Calculated properties

With MS-PBEl, we obtain for tetragonal SiS2 [I-42d] (+1.6% biaxial strain in the (001) plane) a strain energy of 0.911 meV/atom and a ⟨σ_∥⟩ (tension positive) of 0.444 GPa. Calculations on cubic Co4 Ge4 Nb1 Ta3 [P-43m] (under uniaxial strain of +0.5% in the [110] direction) with r2SCAN yield a cell volume per atom of 15.2 Å^3/atom. Calculations on monoclinic Al2 As2 Ga1 In1 Sb2 [Cm] with PBEsol yield an E_f of -0.04 eV/atom. Calculations on rhombohedral Ca2 I2 Te1 [R-3m] (lattice fixed to that of Sr2TeI2) with PBE0+SOC yield a theoretical energy band gap of 4.06 eV. Calculations on hexagonal Ba1 Bi1 Rb1 [P63/mmc] with LAK yield a cell volume per atom of 44.6 Å^3/atom. With HSE06, we obtain for rhombohedral Al1 Ga1 In6 Sb8 [R3m] a theoretical energy band gap of 0.24 eV. With PBEsol, we obtain for AuCrS2 [R-3m] (+1% biaxial strain in the (10-10) plane) a cell volume per atom of 18.4 Å^3/atom. Experiment gives unstrained AuCrS2 (R3m) a volume of 18.78 Å³/atom (diffraction). Calculations on tetragonal Al1 Fe6 Ga1 Si4 [I4/mmm] with PET-OMat-S (machine-learned potential) yield an E_f of -0.43 eV/atom.